Computed values

Formula & Symmetry & Case & Method & Remark & Result & measured \\
\hline
ordered Hf0.25Zr0.75O2 & C222 & - & MACE-MPA-0+D3(BJ) (machine-learned potential) & - & atomic volume 15 Å³ per atom & - \\
Co2PBr & P-6m2 & -1% biaxial strain in the (0001) plane & r2SCAN & - & mean carrier speed at the Fermi energy 2.176 10⁵ m/s; energy relative to the unstrained structure 2.418 meV/atom; mean in-plane stress (negative in compression) -2.635 GPa & - \\
ZrSeTe & P-6m2 & keeping the MoSeTe lattice & PBE & - & average DOS within approximately ±0.2 eV of the Fermi level 0.755 states/eV per atom & - \\
B20 RuGe & - & at 6 gigapascals & PBE0@PBE & doubtful: the step to a band edge, which was taken from another method's bands, may not hold here & theoretical smallest valence-to-conduction band gap at the same k-point 0.880 eV & RuGe (B20 cubic, P213) at ambient pressure: band gap 0.15 eV (ceramic, electrical resistivity) \\
Ge & P6_3/mmc & - & PBE & - & wavenumber of the lowest-lying optical phonon at the Brillouin zone centre (negative if imaginary) -40.28 cm-1 & - \\
ordered GeSe0.75S0.25 & Pm & - & PBE0@PBE & - & theoretical energy gap 1.9 eV & GeSe0.75S0.25 (alloy, Pnma): band gap 1.27 eV (nanostructure, diffuse reflectance) \\
ordered HfSe1.75Te0.25 & Pm & +3% (001) biaxial strain & B3LYP & - & theoretical smallest valence-to-conduction band gap at the same k-point 1.241 eV & - \\
Ta3NbSe16I2 & F222 & - & PBEsol & - & formation energy from the elements -0.6 eV/atom & - \\
ordered VS0.5Se1.5 & P3m1 & - & PBE+D3(BJ) & - & average DOS within approximately ±0.2 eV of the Fermi level 0.509 states/eV per atom; spin polarisation near the Fermi level -37.14 %; maximum atom-resolved spin moment 0.775 μB & - \\
SiO2 & C2/c & under uniaxial strain of -4.5% in the [010] direction & PBEsol & - & static relative permittivity 4 & unstrained SiO2 (amorphous): static permittivity 3.9 (298 K) \\
6R-CaGe2 & - & - & PET-OMat-S (machine-learned potential) & - & Hill shear modulus 35.03 GPa; aggregate Young's modulus Y (VRH) 84.75 GPa; second-order elastic constant C11 101.6 GPa; second-order elastic constant C12 26.15 GPa; second-order elastic constant C13 26.21 GPa; second-order elastic constant C33 80.26 GPa & - \\
Ag5AuCl6 & R3 & - & GFN1-xTB (tight binding) & - & wavenumber of the lowest-lying optical phonon at the Brillouin zone centre (negative if imaginary) 27.21 cm-1 & - \\
Zr2CSn MAX phase & P6_3/mmc & - & r2SCAN & - & average DOS within approximately ±0.2 eV of the Fermi level 0.371 states/eV per atom; Hill shear modulus 89.26 GPa; aggregate Young's modulus Y (VRH) 220.1 GPa; second-order elastic constant C11 245.9 GPa; second-order elastic constant C12 68.86 GPa; second-order elastic constant C13 88.42 GPa & Young's modulus 178 GPa \\
CoMn7O12 & R-3 & - & PBE+U & - & maximum atom-resolved spin moment 3.970 μB & - \\
ordered SnS1.6Se0.4 & P-3m1 & - & PET-OMat-S+D3(BJ) (machine-learned potential) & - & formation energy from the elements -0.5 eV/atom & - \\
NbWAl6 & P4/mmm & at 16 GPa & LDA & - & average DOS within approximately ±0.2 eV of the Fermi level 0.419 states/eV per atom & - \\